{"formula": "BeCdZnTe3", "sg": "P3m1", "xc": "HSE06@PBE", "computed band gap [eV]": 2.07}
{"formula": "NaTl-type LiCd", "sg": "Fd-3m", "xc": "PBE+D3(BJ)", "computed band gap [eV]": 0.00}
{"formula": "tetragonal lithium zinc thiophosphate", "sg": "No. 82", "xc": "GGA-PBEsol", "computed band gap [eV]": 2.60, "experiment": "optical gap 3.38 eV (at an unstated temperature)"}
{"formula": "rhombohedral germanium telluride", "case": "(11-20) biaxial strain, ε = +1%", "xc": "GGA-PBEsol", "computed band gap [eV]": 0.28, "experiment": "unstrained GeTe (R3m): optical gap 0.5 eV"}
{"formula": "hexagonal nickel selenide", "sg": "No. 194", "case": "at the lattice parameters of NiS", "xc": "DFT-LDA", "computed band gap [eV]": 0.00}
{"formula": "trigonal Mg2 Sb2 Sr1", "sg": "No. 164", "xc": "PBE0@PBE", "computed band gap [eV]": 2.09}
{"formula": "orthorhombic Al2 As3 In1", "sg": "No. 44", "case": "at the lattice parameters of GaAl2As3", "xc": "HSE06@PBE", "computed band gap [eV]": 1.90}
{"formula": "zinc-blende BeSe", "sg": "F-43m", "xc": "HSE06@PBE", "computed band gap [eV]": 3.44, "experiment": "band gap 4.3 eV (adamantine, 300 K)"}
{"formula": "TaRe", "sg": "P4/nmm", "xc": "WC", "computed band gap [eV]": 0.00}
{"formula": "cubic K1 Li1 S1", "sg": "No. 216", "xc": "DFT-LDA", "computed band gap [eV]": 2.85}
{"formula": "Mg3Sb2", "sg": "P-3m1", "xc": "HSE06@PBE", "computed band gap [eV]": 0.55, "experiment": "band gap 0.82 eV (hexagonal)"}
{"formula": "cubic magnesium sulfide", "sg": "No. 225", "case": "at the lattice parameters of MgSe", "xc": "HSE06@PBE", "computed band gap [eV]": 3.53}
{"formula": "NaCl-type sodium iodide", "xc": "r²SCAN", "computed band gap [eV]": 4.54, "experiment": "band gap 5.8 eV"}
{"formula": "cubic strontium fluoride", "xc": "HSE", "computed band gap [eV]": 9.10}
{"formula": "rhombohedral KNbO3", "sg": "R3m", "case": "at 4 GPa", "xc": "WC", "computed band gap [eV]": 1.98}
{"formula": "tetragonal N4 Nb1 Ta2 Ti1", "sg": "No. 119", "xc": "DFT-LDA", "computed band gap [eV]": 0.00}